First-principles data

orthorhombic strontium hafnium oxide (#62) was studied in SevenNet-l3i5 (machine-learned potential), where its formation energy from the elements equals -3.40 eV/atom. As measured, it has a formation enthalpy of -1784 kJ/mol (298 K, Kubaschewski's thermochemical tables).

Within PBE+D3(BJ), a sheet of 4Hc-TaSe2 (P63mc) (1 layer) is found to have a formation energy from the elements of -0.69 eV/atom.

Within PBEsol, hexagonal silicon dioxide (#182) is found to have a formation energy from the elements of -2.77 eV/atom. Experiment gives SiO2 (phase not stated) a formation enthalpy of -911 kJ/mol, or -3.15 eV/atom.

rhombohedral InAl3Sb3N (#160) was studied in PBEsol, where its formation energy from the elements equals -0.09 eV/atom.

Within PBE, tetragonal zirconium titanate (#119) (remark: doubtful: it includes the strain energy of another functional's geometry) is found to have a formation energy from the elements of -3.19 eV/atom. In the lab, ZrTiO4 (alloy, Pbcn) shows a formation enthalpy of -2024 kJ/mol (298 K, oxide-melt solution calorimetry).

In2Al2As2SbP (Pm) was studied in r2SCAN+D3(BJ) (remark: doubtful: it includes the strain energy of another functional's geometry), where its formation energy from the elements equals -0.39 eV/atom.

Within rVV10, rhombohedral Sn4S5Se3 (#160) (remark: doubtful: it includes the strain energy of another functional's geometry) is found to have a formation energy from the elements of -0.39 eV/atom.

Within PET-OMat-S+D3(BJ) (machine-learned potential), monoclinic Bi5SbSeTe8 (#8) is found to have a formation energy from the elements of -0.23 eV/atom.

Within rev-vdW-DF2, monoclinic TiZrSnHfS8 (#10) (remark: doubtful: it includes the strain energy of another functional's geometry) is found to have a formation energy from the elements of -1.32 eV/atom.

Within SevenNet-l3i5 (machine-learned potential), tetragonal Zn2Na2O3 (#96) is found to have a formation energy from the elements of -1.42 eV/atom.

Within r2SCAN, ZrTiSi2 (Pmn21) (remark: doubtful: it includes the strain energy of another functional's geometry) is found to have a formation energy from the elements of -0.87 eV/atom.

monoclinic Al8In2P5As5 (#8) was studied in MACE-MPA-0 (machine-learned potential), where its formation energy from the elements equals -0.48 eV/atom.